DFT results

| compound | symmetry | case | measured | functional | remark | formation energy [eV per atom] |
|---|---|---|---|---|---|---|
| lithium iron fluoride (LiFeF4) | Cmmm, no. 65 | - | - | PBE | not the ground state | -2.4 |
| cobalt nickel silicide (CoNi2Si6) | Immm, no. 71 | - | - | PBE | - | -0.4 |
| KLaC2O6 | Cm, no. 8 | - | - | MACE-MPA-0+D3(BJ) (machine-learned potential) | - | -2.3 |
| As2Te3 | C2/m, no. 12 | free-standing 2D crystal, 1-layer slab | - | optB88-vdW | doubtful: it includes the strain energy of another functional's geometry | 0.1 |
| Hf3N2O3 | Cmcm, no. 63 | - | - | PBEsol | - | -2.8 |
| nickel telluride (Ni3Te2) | P2_1/m, no. 11 | - | - | WC | doubtful: it includes the strain energy of another functional's geometry | 0.0 |
| 3R-MoTe2 | - | - | MoTe2 (P21/m): formation enthalpy -0.2902 eV/atom (powder, 298.15 K, quoted from O'Hare and Hope) | r²SCAN | doubtful: it includes the strain energy of another functional's geometry | -0.3 |
| hafnium zirconium nitride (HfZr2N3) | C2/m, no. 12 | - | - | optB88-vdW | doubtful: it includes the strain energy of another functional's geometry | -2.0 |
| W3MoSi8 | Cmmm | - | - | PBE | - | -0.4 |
| ordered Sc0.6Al0.4N | C2/m, no. 12 | - | - | PBEsol | - | -1.7 |
| Pt2SSe2Te | P3m1, no. 156 | - | - | PW91 | doubtful: it includes the strain energy of another functional's geometry | -0.3 |
| bismuth indium sulfide (BiInS3) | Cm, no. 8 | - | - | PBE+D3(BJ) | - | -0.5 |
| TiZrCN | P4mm, no. 99 | - | - | LDA | doubtful: it includes the strain energy of another functional's geometry | -1.6 |
| Bi2SbAsSe3Te3 | Pm, no. 6 | - | - | r2SCAN+D3(BJ) | doubtful: it includes the strain energy of another functional's geometry | -0.2 |
| NaLiMgMn3O8 | R3m, no. 160 | - | - | PBE | - | -1.9 |
| ordered TiSi0.5Ge1.5 | P2/c, no. 13 | - | - | PBE | doubtful: it includes the strain energy of another functional's geometry | -0.4 |